Calculated properties

When Cs₂ClBr (P4/mmm, No. 123) ((001)-plane biaxial strain: +1.5%) is calculated with HSE06, the theoretical band gap is 5.93 eV.
When ScTaPd2Ge2 (R3m) (on the lattice of ScTaPd2Sn2) is calculated with r²SCAN, the theoretical band gap is 0.64 eV.
When Cd₂PbS₃ (Cc, No. 9) (ordered P1 structure) is calculated with RPBE, the theoretical band gap is 2.05 eV.
We ran PBE0@PBE on ZrHf₃S₆Se₂ (Cm, No. 8) and found that its theoretical band gap is 1.93 eV.
When GeBi₄Te₇ (P-3m1, No. 164) (under +2.25% shear between [1-100] and [0001]) is calculated with PBE0, the theoretical band gap is 1.29 eV. In the lab, unstrained GeBi4Te7 (P-3m1) shows a band gap of 0.21 eV (powder, temperature dependence of resistivity in the intrinsic region).
When ZrTi₃O₈ (Pmm2, No. 25) is calculated with HSEsol, the theoretical band gap is 4.33 eV.
When SnZrBa₂O₆ (Fm-3m, No. 225) is calculated with PBE, the theoretical band gap is 3.77 eV. Measurements on BaZr0.5Sn0.5O3 (alloy, Pm-3m) find a band gap of 4.2 eV (UV-vis diffuse reflectance at room temperature).
When In3GaP4 (P-43m) is calculated with r2SCAN+rVV10, the theoretical band gap is 1.26 eV. In the lab, In0.75Ga0.25P (P63mc) shows a band gap of 1.6 eV (nanostructure, 10 K, photoluminescence assigned to band-to-band emission).
We ran GW (G0W0 from PBE) on Sn₂Ge₂SSe₃ (Pm, No. 6) (at a pressure of 3 GPa) and found that its theoretical band gap is 0.45 eV.
We ran optB88-vdW on Si₄C₃Ge (Cm, No. 8) (-2% strain applied along the [001] axis) and found that its theoretical band gap is 0.00 eV.
When Ga₂PAs (P3m1, No. 156) (at a pressure of 4.5 GPa) is calculated with GW (G0W0 from PBEsol), the theoretical band gap is 1.68 eV. In experiments on Ga2PAs (alloy, F-43m) at ambient pressure, the band gap is 2.0 eV (300 K).
When Ti₂SrPbO₆ (Amm2, No. 38) (same cell size and shape as BaSrTi₂O₆) is calculated with PBEsol, the theoretical band gap is 1.80 eV. Experimentally, Pb0.5Sr0.5TiO3 (alloy) has an optical gap of 3.55 eV (film).
We ran HSE06 on Sn₂CaSrO₆ (P4/mmm, No. 123) (same cell size and shape as SrCaTi₂O₆) and found that its theoretical band gap is 4.77 eV.
We ran B3LYP on zinc-blende SiGe (F-43m, No. 216) and found that its theoretical band gap is 1.79 eV. In experiments on Si0.5Ge0.5 (alloy, amorphous), the optical gap is 1.45 eV (film, hydrogenated a-Si,Ge:H, about 50 at.% Ge, glow discharge, Tauc plot).
When SnSi3CGe3 (Cm) (-2.25% biaxial strain in the (001) plane) is calculated with WC (remark: doubtful: the gap is so narrow that the bands may be crossed or inverted), the theoretical band gap is 0.10 eV.
When Ta2O5 (I4/mmm) is calculated with PBE, the theoretical band gap is 1.65 eV. In the lab, Ta2O5 (phase not stated) shows a band gap of 4.0 eV (approximate).
When GaAlAs2 (P-4m2) is calculated with HSE06, the theoretical band gap is 1.99 eV.
When trigonal tellurium (P3₁21, No. 152) (+2.4% biaxial strain parallel to (0001), zero out-of-plane strain) is calculated with PBE+D3, the theoretical band gap is 0.19 eV. Experimentally, unstrained Te (P3121) has a band gap of 0.33 eV (298 K).
When AlInSb₂ (Ima2, No. 46) is calculated with PBEsol, the theoretical band gap is 0.47 eV.
When a sheet of bismuth sulfide is calculated with LAK, the theoretical band gap is 1.67 eV.
When LaCsSi₄ (Pmmm, No. 47) (same cell size and shape as RbLaSi₄) is calculated with PBE, the theoretical band gap is 0.00 eV.
When PtS (P42/mmc) is calculated with PBEsol, the theoretical band gap is 0.46 eV. When it is measured, the band gap is 0.64 eV (tetragonal, B17, polycrystal, thermal gap, p-type).
When SnSSe (P-3m1) is calculated with HSE06, the theoretical band gap is 0.00 eV. Experiment gives SnSSe (alloy, P-3m1) a band gap of 1.59 eV (nanostructure, diffuse reflectance).
We ran PBE on Sr2ZrSnO6 (I4/m) (on the lattice of Sr2ZrPbO6) and found that its theoretical band gap is 3.10 eV.
We ran WC on a sheet of SnTiS₄ (+2.4% equibiaxial in-plane strain) and found that its theoretical band gap is 0.20 eV.
We ran PBE0 on GaAl3N4 (P3m1) (+1.6% uniaxial strain along [0001], other dimensions held) and found that its theoretical band gap is 5.40 eV. Experiment gives Al0.75Ga0.25N (alloy, wurtzite, P63mc) a band gap of 5.25 eV (film, 300 K, deep-UV photoluminescence).
When Cu6InSn (P4/mmm) is calculated with RPBE, the theoretical band gap is 0.00 eV.
When PbSnO2 (Pma2) is calculated with PBE0@PBE, the theoretical band gap is 2.98 eV.
When rock-salt cadmium sulfide is calculated with PBE, the theoretical band gap is 0.25 eV. In experiments on CdS (phase not stated), the band gap is 2.4 eV (bulk macrocrystals).
When titanium orthosilicate (F-43m, No. 216) (same cell size and shape as ZrSiO₄) is calculated with PBE, the theoretical band gap is 3.22 eV.
When HfSi₃O₈ (P2/m, No. 10) (same cell size and shape as GeSi₃O₈) is calculated with rev-vdW-DF2, the theoretical band gap is 1.72 eV.
We ran BLYP on spinel Ti₂MnO₄ (+1% strain applied along the [110] axis) and found that its theoretical band gap is 0.00 eV.